Simulation summary

| Formula | Symmetry | Case | Theory | Result | measured |
|---|---|---|---|---|---|
| hexagonal CdS | No. 186 | S-site I (I_S) (site 2 of 4), 1-in-24 replacement | PBE | lattice parameter along the a axis 4.224 angstrom; unit-cell edge length c 27.61 angstrom; mean dopant-site bond length (CN = 4) 3.027 angstrom; atomic volume change ΔΩ/Ω0 2.463 % | - |
| orthorhombic GeTe | No. 62 | - | PBE | volume 27.6 Å³ per atom | GeTe (Fm-3m): volume 27.16 Å³/atom (diffraction) |
| trigonal NbSiC2 | No. 156 | C-site N (N_C) (next to 3 Si), 1-in-16 replacement | r2SCAN | substitutional energy -1.30 eV | - |
| cubic CuAl3 | No. 221 | (111) facet, 9.0 Å slab | r2SCAN | electron work function 4.01 eV | - |